Simulation summary

AuCu5Br6 (P3m1) by PBEsol -> heat of formation -0.3 eV atom⁻¹
TiTaAl2 (Amm2), -1% biaxial strain in the (010) plane by PET-MAD-S 1.6 (machine-learned potential) -> average volume per atom 16 Å³ per atom
PtPdSn8 (C222), +1% uniaxial strain along [100] by PBEsol -> length of lattice vector a 6.482 Å, b-axis lattice constant 11.34 Å, c 6.384 Å, D_calc 8.851 g/cm3, mean nearest-neighbour distance 2.780 Å, shortest bond length from Sn to its first coordination sphere 2.779 Å
WC-type molybdenum mononitride (P-6m2), -1% isotropic strain within the (10-10) plane by PBEsol -> minimum optical phonon frequency ω_min at the Γ point (imaginary modes negative) 520.0 cm⁻¹
Ge7C (P-43m) by PBE -> heat of formation 0.3 eV atom⁻¹
rock-salt sodium hydride, +1.2% [001] uniaxial strain by HSE06@PBE -> calculated smallest valence-to-conduction band gap at the same k-point 5.796 eV
TiSnS4 (P-3m1), -0.8% isotropic strain within the (0001) plane by LDA -> minimum optical phonon frequency ω_min at the Γ point (imaginary modes negative) 35.24 cm⁻¹
rhombohedral GeSe (R3m) by RPBE (remark: doubtful: it relaxed to a cell whose proportions differ from the given one's by over 8%) -> K0 24 GPa [experiment: GeSe (Pnma): bulk modulus = 37.9 GPa]
aluminum monoselenide (AlSe), 2D sheet by LDA -> calculated smallest valence-to-conduction band gap at the same k-point 2.607 eV
SnGe2 (I4/mmm) by GFN1-xTB (tight binding) -> Voigt–Reuss–Hill shear modulus 44.48 GPa, aggregate Young's modulus Y (VRH) 120.7 GPa, energy relative to the P3m1 phase 68.83 meV atom⁻¹
Fe2PtPd (Cmcm) by PBE -> total magnetic moment per atom 1.7 μB/atom
Hf3Mo2N5 (Immm) by PW91 -> density of states N(E) averaged over approximately EF ± 0.2 eV 0.434 states/eV per atom
RuRhNi (I4mm) by PET-OMat-S (machine-learned potential) -> average volume per atom 13 Å³ per atom
Ni2GeSi (Pmm2) by PBE -> average volume per atom 13 Å³ per atom
Ge2HfSnO6 (P4/m) by MACE-MPA-0 (machine-learned potential) -> Voigt–Reuss–Hill shear modulus 71.31 GPa, aggregate Young's modulus Y (VRH) 186.0 GPa, second-order elastic constant C11 222.8 GPa, second-order elastic constant C12 129.4 GPa, second-order elastic constant C13 98.13 GPa, second-order elastic constant C33 339.6 GPa
SrCaNb2O6 (P4/mmm) by MACE-MPA-0 (machine-learned potential) -> K0 181 GPa